At the PBE level, Al1 Co1 Cu1 (Imma, No. 74) (at 12 GPa) shows a magnetization M of 0.29 Bohr magnetons per atom. According to r2SCAN, Ca2 O6 Si1 Ti1 (P4/mmm, No. 123) has a calculated minimum direct energy gap of 2.681 eV. According to PBE, O6 Ru1 Sr2 Ti1 (P4/mmm, No. 123) (-0.8% biaxial strain in the (001) plane) has a strain perpendicular to the (001) plane of 0.513 %. At the PBE level, O6 Si2 Sn1 (C222, No. 21) shows a crystallographic density Dx of 3.023 g/cm³, an average nearest-neighbor distance of 1.661 Å, a lattice parameter a of 5.239 Å, a lattice parameter b of 9.612 Å, a unit-cell parameter c of 5.908 Å and a mean bond length between the Sn site and its 4 nearest neighbours of 1.943 Å. According to MACE-MPA-0 (machine-learned potential), Ge4 Sc1 Sn3 (Pm-3m, No. 221) has a formation energy per atom of 0.04 eV per atom. At the r2SCAN level, B2 TiRu shows an atomic volume of 14.5 Å3/atom. Experimentally, TiRu (Pm-3m) has a volume of 14.42 Å³/atom (diffraction). According to PBE+U, Fe1 Gd4 Na1 O8 (Cmmm, No. 65) has a calculated E_CBM − E_VBM over the mesh k-points only (may exceed the true Eg, taken as 0 if below 0.1 eV) of 1.50 eV. At the r2SCAN level, Hf2 N4 Si1 (Fd-3m, No. 227) shows a Hill shear modulus of 162.2 GPa, a Young's modulus E in the Hill approximation of 401.9 GPa, an elastic modulus C11 of 467.1 GPa, an elastic modulus C12 of 151.5 GPa, an elastic modulus C44 of 165.2 GPa and a Poisson's ratio νH in the Hill approximation of 0.239.